DFT results

## LiAg (No. 123)
r2SCAN+D4 results
density of states within about 0.4 eV of the Fermi energy: 0.253 states/eV per atom

## Nb3W (Fm-3m)
PBE results
density of states within about 0.4 eV of the Fermi energy: 0.987 states/eV per atom

## Fe3Ag (No. 221)
r2SCAN results
density of states within about 0.4 eV of the Fermi energy: 0.823 states/eV per atom
DOS spin polarization near EF: -68.18 %
highest spin magnetic moment among all atomic sites: 2.852 Bohr magnetons

## CdO (No. 225)
LDA results
remark: doubtful
density of states within about 0.4 eV of the Fermi energy: 0.046 states/eV per atom

## CoIr2Al3 (No. 164)
PBEsol results
remark: doubtful
density of states within about 0.4 eV of the Fermi energy: 0.338 states/eV per atom

## ZrScRu2 (No. 123)
optB88-vdW results
density of states within about 0.4 eV of the Fermi energy: 0.460 states/eV per atom

## LiCu3 (No. 221)
r2SCAN results
density of states within about 0.4 eV of the Fermi energy: 0.270 states/eV per atom

## La2PTe (No. 123)
rSCAN results
remark: doubtful
density of states within about 0.4 eV of the Fermi energy: 0.394 states/eV per atom

## MgCd3Ag4 (No. 229)
PBEsol results
density of states within about 0.4 eV of the Fermi energy: 0.251 states/eV per atom
highest phonon frequency at q = 0 for the cell used in the calculation: 220.3 cm-1
formation energy referenced to the Pm-3m phases of MgAg and CdAg: -6.473 meV atom⁻¹

## AuCu3-type LaPd3
LDA (VWN) results
density of states within about 0.4 eV of the Fermi energy: 0.313 states/eV per atom

## Nb2C (No. 164)
PBEsol results
density of states within about 0.4 eV of the Fermi energy: 0.507 states/eV per atom
orientationally averaged unscreened plasma frequency: 3.191 eV
in-plane Drude plasma frequency: 3.165 eV
c-axis Drude plasma frequency: 3.242 eV
⟨ρλ⟩ (orientational average): 19.42 10⁻¹⁶ Ω m²
basal-plane resistivity scaling figure of merit (ρ0λ): 19.36 10⁻¹⁶ Ω m²

## AlB2-type HfB2 (No. 191)
PBEsol results
density of states within about 0.4 eV of the Fermi energy: 0.089 states/eV per atom
polycrystalline shear modulus in the Voigt-Reuss-Hill approximation: 257.9 GPa
VRH-averaged elastic modulus E: 584.7 GPa
C11: 630.0 GPa
C12: 65.25 GPa
C13: 133.4 GPa
experiment: shear modulus = 236 GPa (hexagonal, average shear modulus), Young's modulus = 500 GPa (AlB2 type)

## HfNbC2 (No. 123), 1 + 1 superlattice
r2SCAN results
remark: doubtful
density of states within about 0.4 eV of the Fermi energy: 0.277 states/eV per atom

## CsCl-type RhAl
LDA (VWN) results
density of states within about 0.4 eV of the Fermi energy: 0.286 states/eV per atom

## Rh (Fm-3m)
PBEsol results
density of states within about 0.4 eV of the Fermi energy: 1.358 states/eV per atom
polycrystalline shear modulus in the Voigt-Reuss-Hill approximation: 179.8 GPa
VRH-averaged elastic modulus E: 449.0 GPa
C11: 477.7 GPa
C12: 207.3 GPa
C44: 217.7 GPa
experiment: shear modulus = 149 GPa, Young's modulus = 378.54 GPa, C11 = 413 GPa (fcc, 300 K), C12 = 194 GPa (fcc, 300 K), C44 = 184 GPa (fcc, 300 K)

## Pt (Fm-3m)
PW91 results
density of states within about 0.4 eV of the Fermi energy: 1.486 states/eV per atom

## NbMo (No. 221), 1 + 1 superlattice
PBEsol results
density of states within about 0.4 eV of the Fermi energy: 0.645 states/eV per atom
polycrystalline shear modulus in the Voigt-Reuss-Hill approximation: 85.68 GPa
VRH-averaged elastic modulus E: 228.9 GPa
orientationally averaged unscreened plasma frequency: 8.547 eV
⟨ρλ⟩ (orientational average): 6.155 10⁻¹⁶ Ω m²
VRH Poisson's ratio: 0.336

## rock-salt NbC (Fm-3m)
PBEsol results
density of states within about 0.4 eV of the Fermi energy: 0.354 states/eV per atom
highest phonon frequency at q = 0 for the cell used in the calculation: 591.5 cm-1

## NbV (Pm-3m)
PBEsol results
density of states within about 0.4 eV of the Fermi energy: 1.544 states/eV per atom
polycrystalline shear modulus in the Voigt-Reuss-Hill approximation: 19.39 GPa
VRH-averaged elastic modulus E: 56.22 GPa
highest phonon frequency at q = 0 for the cell used in the calculation: 246.8 cm-1
mixing enthalpy (reference states: V and Nb, both in space group Im-3m): 57.93 meV atom⁻¹
VRH Poisson's ratio: 0.450
experiment: NbV (alloy, Im-3m): shear modulus = 39.7 GPa (Hill average of constants from in-situ neutron diffraction), Young's modulus = 109.7 GPa (Hill average of constants from in-situ neutron diffraction), Poisson's ratio = 0.381 (Hill average of constants from in-situ neutron diffraction)

## TiAl2B6 (No. 166)
LDA results
density of states within about 0.4 eV of the Fermi energy: 0.231 states/eV per atom
polycrystalline shear modulus in the Voigt-Reuss-Hill approximation: 154.1 GPa
VRH-averaged elastic modulus E: 376.6 GPa
highest phonon frequency at q = 0 for the cell used in the calculation: 1002 cm-1
formation energy referenced to the P6/mmm phases of TiB2 and AlB2: 67.41 meV atom⁻¹
VRH Poisson's ratio: 0.222

## Mg6CdIn (No. 187)
PBEsol results
density of states within about 0.4 eV of the Fermi energy: 0.382 states/eV per atom
highest phonon frequency at q = 0 for the cell used in the calculation: 258.1 cm-1
formation energy referenced to the P63/mmc phases of Mg3Cd and Mg3In: 4.880 meV atom⁻¹

## LaNbSe4 (No. 15)
PBEsol results
density of states within about 0.4 eV of the Fermi energy: 0.166 states/eV per atom

## Pd (Fm-3m)
r2SCAN results
remark: doubtful
density of states within about 0.4 eV of the Fermi energy: 1.542 states/eV per atom

## Sn3WO8 (No. 71)
LAK results
density of states within about 0.4 eV of the Fermi energy: 0.184 states/eV per atom